Computed values

Na2PmBiS4 (P2/m) / r2SCAN shifted to the HSE06 gap (remark: 4f levels left out) / lowest photon energy with direct absorption coefficient α_dir ≥ 1 μm⁻¹: 3.01 eV / calculated absorption onset relative to the band gap: 0.37 eV / lowest photon energy with direct absorption coefficient α_dir ≥ 10 μm⁻¹: 3.62 eV / α_direct at λ = 589 nm: 0.00 per μm / η_max of an ideal 0.5 μm thick solar cell (direct transitions only): 4.2 %
MgNi4Si6 (I-42m, no. 121) / r2SCAN meta-GGA / modulus of the nickel nuclear quadrupole coupling e²Qq/h: 8.32 MHz / highest NQR transition frequency for Ni: 4.38 MHz
strontium tellurate (I41/a, no. 88) / r2SCAN meta-GGA / C16: -16.0 GPa
C2N3Zr8 (C2/m, no. 12) / r2SCAN meta-GGA / ⟨q_Bader⟩(Zr): 1.30 e / ⟨q_Bader⟩(C): -2.28 e / ⟨q_Bader⟩(N): -1.96 e
AgF5Se (Cc, no. 9) / r2SCAN meta-GGA / ⟨q_Bader⟩(Ag): 0.85 e / ⟨q_Bader⟩(Se): 2.42 e / ⟨q_Bader⟩(F): -0.65 e
Lu(HSeO3)(SeO3)·2H2O (P212121) / HSE06 hybrid DFT / calculated lowest direct bandgap: 6.26 eV / calculated fundamental gap including spin–orbit effects: 6.10 eV
HfNiZr (Fddd, no. 70) / r2SCAN meta-GGA / optical dielectric constant (real part, 633 nm): -6.2 / imaginary part of the dielectric constant at a wavelength of 633 nm: 24
BaIn2Ir2 (I4/mmm, no. 139) / r2SCAN meta-GGA / ε2^inter(3 eV): 12 / ε2^inter(5 eV): 6.1
Ge4LaPd6 (P-6m2, no. 187) / r2SCAN meta-GGA / 5d-projected electron count per La site in the occupied bands: 2.2 / occupied La 5d band centre relative to EF: -2.93 eV / 4f-projected electron count per La site in the occupied bands: 0.2 / occupied La 4f band centre relative to EF: -2.43 eV / 4d-projected electron count per Pd site in the occupied bands: 9.3 / occupied Pd 4d band centre relative to EF: -3.69 eV
Y5Zn3 (P4/mmm, no. 123) / r2SCAN meta-GGA / cell volume per atom: 25.4 Å^3/atom
La2S4Zn (Pnma, no. 62) / r2SCAN+rVV10 / C44: 21.1 GPa / C55: 20.5 GPa / C66: 21.1 GPa
CoGa2Ni (Cmcm, no. 63) / r2SCAN meta-GGA / μ0M: 0.32 T / spin polarization P at the Fermi energy: 24 %
Ba3Po2Se (P-3m1, no. 164) / HSE06 hybrid DFT / calculated lowest direct bandgap: 2.50 eV / calculated fundamental gap including spin–orbit effects: 1.33 eV / calculated SOC-corrected minimum direct gap: 1.92 eV
Ba2F2Sb3Sr4 (I4/mmm, no. 139) / r2SCAN+rVV10 / ⟨q_Bader⟩(Ba): 1.26 e / ⟨q_Bader⟩(Sr): 1.40 e / ⟨q_Bader⟩(Sb): -2.10 e / ⟨q_Bader⟩(F): -0.91 e
Ge2PdRh2 (P4/mbm, no. 127) / r2SCAN meta-GGA / orbital-resolved DOS at EF for Rh 4d (eV⁻¹ per Rh atom): 0.47 / orbital-resolved DOS at EF for Pd 4d (eV⁻¹ per Pd atom): 0.28 / orbital-resolved DOS at EF for Ge 4s (eV⁻¹ per Ge atom): 0.037 / orbital-resolved DOS at EF for Ge 4p (eV⁻¹ per Ge atom): 0.25
Na2HfSi4O11 (C2/c) / r2SCAN meta-GGA / ⟨q_Bader⟩(Na): 0.90 e / ⟨q_Bader⟩(Hf): 2.83 e / ⟨q_Bader⟩(Si): 3.34 e / ⟨q_Bader⟩(O): -1.64 e
Ca3Pd2Ge4 (C2/m) / r2SCAN meta-GGA / absorptive part ε2 of the interband dielectric function averaged from 800 to 2500 nm: 30
C15b AuBe5 / r2SCAN meta-GGA / cell volume per atom: 9.4 Å^3/atom; vs measured: volume = 9.44 Å³/atom (diffraction)
sodium (Im-3m, no. 229) / r2SCAN meta-GGA (remark: metallic, and in good metals electrons carry most of the heat) / κel at 300 K from the Wiedemann–Franz relation: 240 W/mK / Pugh ratio (K/G): 2.64 / longitudinal sound velocity: 3.38 km/s / speed of sound (transverse waves): 1.69 km/s / average elastic wave velocity vm: 1.90 km/s / TD: 169 K / minimum lattice thermal conductivity: 0.33 W/mK; vs measured: longitudinal speed of sound = 3310 m/s, or 3.31 km/s (293 K), transverse speed of sound = 1.7 km/s (293 K), Debye temperature = 157 K (single crystal, crystalline state)
GeHfRh (P-62m, no. 189) / r2SCAN meta-GGA / ⟨q_Bader⟩(Hf): 1.67 e / ⟨q_Bader⟩(Rh): -0.94 e / ⟨q_Bader⟩(Ge): -0.73 e
Ca2MnPt4Si3 (P-4m2, no. 115) / r2SCAN meta-GGA / 3d-projected electron count per Mn site in the occupied bands: 5.5 / occupied Mn 3d band centre relative to EF: -3.33 eV / 5d-projected electron count per Pt site in the occupied bands: 9.1 / occupied Pt 5d band centre relative to EF: -4.26 eV / 3p-projected electron count per Si site in the occupied bands: 3.1 / occupied Si 3p band centre relative to EF: -4.03 eV
CoPt5 (C2/m, no. 12) / r2SCAN meta-GGA / C11: 336 GPa / C12: 195 GPa / C13: 204 GPa / C22: 399 GPa / C23: 161 GPa / C33: 393 GPa
BaSb2Se4 (Cmcm) / r2SCAN+rVV10 / avg. Bader vol. (Ba): 27.4 Å³ / avg. Bader vol. (Sb): 22.2 Å³ / avg. Bader vol. (Se): 32.8 Å³
KCuSe (P63/mmc) / r2SCAN shifted to the HSE06 gap / calculated absorption onset relative to the band gap: 0.00 eV / lowest photon energy with direct absorption coefficient α_dir ≥ 10 μm⁻¹: 2.35 eV / α_direct at λ = 589 nm: 7.2 per μm / η_max of an ideal 0.5 μm thick solar cell (direct transitions only): 33.1 %